Computed values

When tetragonal Ba2CaWO6 (barium calcium tungstate) (space group I4/m) (+2.4% biaxial strain in the (110) plane, other dimensions held) is calculated with DFT-PBEsol, the avg. NN distance r_NN is 2.148 Å, the shortest O nearest-neighbour distance is 1.932 Å and the first-shell O bond distance (max.) is 1.954 Å. When trigonal InGaAlAs3 (space group P3m1) is calculated with GFN1-xTB (tight binding), the lowest zone-center optical phonon frequency (negative if imaginary) is 13.87 cm-1. We ran DFT-PBEsol on tetragonal Pt6AgZn (space group P4/mmm) (+1% uniaxial strain along [100]) and found that its mean atomic volume is 15 Å^3/atom. When orthorhombic Ag5PS4Cl2 (space group Amm2) is calculated with DFT (r2SCAN) (remark: without LO-TO splitting), the highest Γ-point phonon frequency is 510 cm-1. When tetragonal TlGaPAs (space group I-4m2) is calculated with PBEsol+D3 (remark: doubtful: it includes the strain energy of another functional's geometry), the total energy with respect to the Pmm2-ordered phase is 1.219 meV atom⁻¹. We ran DFT-PBE on BaSrHf2O6 (space group P4/mmm) (-0.8% biaxial strain in the (001) plane) and found that its mean atomic volume is 14 Å^3/atom. We ran MACE-MPA-0 (machine-learned potential) on Li3Ag (space group Fm-3m) (+1.6% biaxial strain in the (001) plane) and found that its lowest zone-center optical phonon frequency (negative if imaginary) is 147.3 cm-1. When RbSnBr3 (space group Pm-3m) (-0.5% biaxial strain in the (111) plane) is calculated with GW (G0W0@PBE), the computed E_g (direct) is 1.219 eV. When orthorhombic AlNbO4 (aluminum niobate) (space group Pnc2) (-1.5% biaxial strain in the (100) plane) is calculated with DFT-PBEsol (remark: without LO-TO splitting), the highest Γ-point phonon frequency is 888 cm-1. We ran r²SCAN+D3(BJ) on trigonal NbMoSe3Te (space group P3m1) (-1% biaxial strain in the (0001) plane) and found that its cell parameter a is 3.396 Å, its lattice parameter c is 13.27 Å, its mass density is 6.933 g/cm3, its avg. NN distance r_NN is 2.589 Å, its shortest Te nearest-neighbour distance is 2.772 Å and its first-shell Te bond distance (max.) is 2.772 Å. When monoclinic ordered SnS1.5Se0.5 (space group Cm) (-1.5% biaxial strain in the (100) plane) is calculated with PBE+D3(BJ) (remark: without LO-TO splitting), the highest Γ-point phonon frequency is 330 cm-1. We ran hybrid DFT (HSE06) on rhombohedral ordered Ga0.5Al0.5Sb0.75As0.25 (space group R3m) (+1% biaxial strain in the (11-20) plane, other dimensions held) (remark: doubtful: it includes the strain energy of another functional's geometry) and found that its E_strained − E_unstrained is 6.351 meV atom⁻¹. When scheelite-type sodium perrhenate is calculated with DFT-PBE (remark: doubtful), the m_h* (harmonic average over directions) is 4.032 m_0. When cubic SbF3 (antimony trifluoride) (space group Pm-3m) is calculated with LDA+SOC (remark: doubtful: it includes the strain energy of another functional's geometry), the formation energy from the elements is -2.4 eV atom⁻¹. Experiment gives SbF3 (orthorhombic, Ama2) a formation enthalpy of -915.5 kJ/mol (298 K). When trigonal SnPBr (space group P3m1) (on the lattice of SnAsBr) is calculated with r²SCAN+rVV10, the avg. NN distance r_NN is 2.721 Å and the mean distance d_avg of the 3 nearest atoms from the P site is 2.558 Å. We ran MS2 on B1 lead selenide and found that its mean atomic volume is 29 Å^3/atom. Measurements on it find a volume of 28.71 Å³/atom (diffraction). When a two-dimensional structure of GeS (germanium monosulfide) (-0.8% uniaxial strain in its plane, at right angles to a shortest lattice vector) is calculated with DFT (LDA), the CBM depth below vacuum is 3.8 eV. We ran DFT-PBE on monoclinic SnSi2CGe2 (space group Cm) (+2.25% shear strain between [001] and [010]) and found that its density of electronic states g(E) within roughly 0.2 eV on either side of the Fermi level is 0.172 states/eV per atom, its E_strained − E_unstrained is 2.012 meV atom⁻¹ and its shearing stress is 1.461 GPa. We ran DFT-PBE on LiCuCl2 (space group R-3m) and found that its electron band mass is 0.38 m_0. When Sr2FeMoO6 (space group Fm-3m) (at 2 GPa) is calculated with DFT-PBEsol (remark: doubtful), the net magnetization is 0.4 μB/atom. As measured, Sr2FeMoO6 (double perovskite, I4/m) at ambient pressure has a saturation moment per atom of 0.35 μB (bulk, reduced by Fe/Mo anti-site disorder). When orthorhombic ordered Ta0.5Nb0.5P (space group Imm2) (+2% biaxial strain in the (001) plane) is calculated with DFT-PBEsol, the lowest zone-center optical phonon frequency (negative if imaginary) is 151.3 cm-1. We ran MACE-MPA-0 (machine-learned potential) on orthorhombic BaPbHf2O6 (space group Pmm2) and found that its bulk modulus B_0 is 153 GPa. When hexagonal YNi3GaBi (space group P-6m2) is calculated with DFT-PBE, the density of electronic states g(E) within roughly 0.2 eV on either side of the Fermi level is 0.864 states/eV per atom. When orthorhombic NbWMo2S8 (space group Pmm2) (-3% biaxial strain in the (010) plane) is calculated with GFN1-xTB (tight binding) (remark: doubtful: it relaxed to a cell whose proportions differ from the given one's by over 8%), the density of electronic states g(E) within roughly 0.4 eV on either side of the Fermi level is 0.274 states/eV per atom, the E_strained − E_unstrained is 18.34 meV atom⁻¹ and the average in-plane stress (tensile positive) is -6.211 GPa.